Calculations on CaMn2O4 marokite with HSE06 hybrid DFT yield a ΔHf of -2.30 eV/atom.

When EuO (Fm-3m) is measured, the band gap is 1.12 eV (rocksalt, 298 K). Calculations on europous oxide (space group Fm-3m, no. 225) (r2SCAN-optimized structure) with HSE06 hybrid DFT yield a calculated bandgap energy of 0.00 eV.

Measurements on GdVO4 (I41/amd) find a bulk modulus of 114.6 GPa (powder, ultrasonic measurements). Calculations on gadolinium orthovanadate (space group I4_1/amd, no. 141) with r2SCAN+rVV10 yield a bulk modulus B0 of 139 GPa.

Measurements on TbVO4 (I41/amd) find a = 7.183, c = 6.331 Å (tetragonal zircon, diffraction). Calculations on zircon-type terbium orthovanadate with DFT (PBE) yield a cell parameter a of 7.228 Å and a cell parameter along the c axis of 6.327 Å.

Experimentally, RuSb2 (Pnnm) has a Debye temperature of 359 K (single crystal, calorimetric, specific heat). Calculations on marcasite-type ruthenium diantimonide with vdW-DF2 yield a longitudinal sound velocity of 4.56 km/s, a shear wave velocity of 2.77 km/s and a characteristic Debye temperature Θ of 312 K.

As measured, AlAs (F-43m) has an electronic permittivity of 8.2 (zinc-blende). Calculations on zinc-blende aluminium arsenide with B3LYP yield an ε∞ of 8.10.

Calculations on calomel (dimercury dichloride) with r2SCANh yield a calculated minimum direct band gap of 4.13 eV.

Calculations on LaRu4P12 (space group Im-3) with rVV10 yield a G (polycrystalline average) of 96.1 GPa, an orientation-averaged Young's modulus of 237 GPa, an effective isotropic Poisson ratio of 0.235, an elastic stiffness coefficient c11 of 273 GPa, an elastic stiffness coefficient c12 of 87.5 GPa and an elastic stiffness coefficient c13 of 87.5 GPa.

When SmScO3 (Pnma) is measured, the refractive index is 2.07 (film, ellipsometry at 400 nm). Calculations on SmScO3 (space group Pnma) with RPBE (remark: of the electrons alone, at long wavelengths) yield a n of 2.19 and a birefringence magnitude of 0.0635.

Measurements on CuCrO2 (R-3m) find a bulk modulus of 156 GPa (delafossite, powder, 298 K, 3rd-order Birch-Murnaghan fit, high-pressure XRD). Calculations on copper(I) chromite (space group R-3m, no. 166) with revPBE+D3 yield a bulk modulus B0 of 152 GPa.

Calculations on C40 niobium disilicide (space group P6_222, no. 180) with vdW-DF3-opt2 yield a net spin moment of 0.00 μB per atom.

In experiments on W (Im-3m), the volume is 15.85 Å³/atom (298 K, diffraction). With r2SCANh, we obtain for wolfram (space group Im-3m, no. 229) a volume of 15.8 Å3/atom.

When NiCr2O4 (Fd-3m) is measured, the volume is 10.24 Å³/atom (302 K, diffraction). With r2SCAN0, we obtain for spinel nickel(II) chromite (space group Fd-3m, no. 227) a volume of 10.2 Å3/atom.

Calculations on honeycomb lithium iridate with optB88-vdW (remark: the same as without the splitting, since it is a metal in optB88-vdW) yield a highest Γ-point phonon frequency including LO-TO splitting of 586 cm-1.

Calculations on LiAlSi2O6 (space group C2/c) with BEEF-vdW yield a calculated bandgap energy of 5.63 eV.

Measurements on SiB6 (Pm-3m) find a volume of 10.06 Å³/atom (diffraction). Calculations on cubic silicon hexaboride with r2SCAN+rVV10 yield a volume of 10.0 Å3/atom.

Experimentally, Zn2GeO4 (R-3) has a = 14.233, c = 9.526 Å (undoped, XRD Rietveld refinement). Calculations on willemite-type zinc orthogermanate with DFT (PBEsol) yield a cell parameter a of 14.258 Å and a cell parameter along the c axis of 9.508 Å.

As measured, SbI3 (R-3) has a volume of 42.20 Å³/atom (diffraction). Calculations on rhombohedral antimony(III) iodide with vdW-DF2 yield a volume of 47.0 Å3/atom.

With r2SCAN, corrected for spin-orbit coupling, we obtain for langbeinite-type dithallium dicadmium sulfate a calculated bandgap energy of 4.73 eV.

Calculations on 211 MAX phase Ta2AlC with SCAN (remark: the same as without the splitting, since it is a metal in SCAN) yield a highest Γ-point phonon frequency including LO-TO splitting of 672 cm-1.

As measured, KCoF3 (Pm-3m) has a static permittivity of 7.01 (infrared reflectivity fit). Calculations on cubic perovskite potassium trifluorocobaltate(II) with r2SCAN+U, with HSE06's ε∞ (remark: with the DFT code's ε∞) yield an ε(0) of 7.1.

Calculations on L12 scandium trialuminide (space group Pm-3m, no. 221) with r2SCAN0 yield a volume of 17.0 Å3/atom.

Experiment gives CaO (Fm-3m) a volume of 13.92 Å³/atom (298 K, diffraction). Calculations on rock-salt CaO (space group Fm-3m) with vdW-DF2 yield a volume of 14.5 Å3/atom.

Measurements on LiAl (Fd-3m) find a = 6.37 Å (δ, cubic). Calculations on β-LiAl (space group Fd-3m) with DFT-LDA yield a cell parameter a of 6.242 Å.

With r2SCAN+rVV10, we obtain for Ti2GaN MAX phase an elastic stiffness coefficient c33 of 310 GPa, an elastic stiffness coefficient c44 of 134 GPa and an elastic stiffness coefficient c66 of 125 GPa.

With r2SCANh, we obtain for scheelite-type SrMoO4 (space group I41/a) a highest Γ-point phonon frequency including LO-TO splitting of 935 cm-1.

In the lab, AlI3 (P21/c) shows a formation enthalpy of -315 kJ/mol, or -0.816 eV/atom (298 K). Calculations on aluminum triiodide (space group P2_1/c, no. 14) with r2SCAN-L yield a ΔHf of -0.74 eV/atom.

Experiment gives CsYCdSe3 (Cmcm) a = 4.239, b = 15.819, c = 11.064 Å (153 K, diffraction, on the paper's own axes). Calculations on CsYCdSe3 (space group Cmcm, no. 63) with r2SCAN0 yield a cell parameter a of 4.272 Å, a unit cell dimension b of 16.092 Å and a cell parameter along the c axis of 11.156 Å.

When ZrS3 (P21/m) is measured, a = 5.12, b = 3.62, c = 8.98 Å (powder X-ray diffraction, on the paper's own axes). With r2SCAN+rVV10, we obtain for ZrS3 (space group P21/m) a cell parameter a of 5.147 Å, a unit cell dimension b of 3.637 Å, a cell parameter along the c axis of 9.014 Å and a β angle of 97.38 deg.

Experimentally, CuBr (F-43m) has a formation enthalpy of -106 kJ/mol (at 298 K, by solution calorimetry). With DFT (PBEsol), we obtain for zinc-blende copper monobromide a ΔHf of -0.22 eV/atom.

Calculations on Bi2MoO6 (space group P21/c) with PBE+U yield a ΔHf of -1.79 eV/atom.

As measured, InF3 (R-3c) has a = 5.419, c = 14.43 Å (VF3 type). Calculations on indium trifluoride (space group R-3c, no. 167) with r2SCAN meta-GGA yield a cell parameter a of 5.291 Å and a cell parameter along the c axis of 14.607 Å.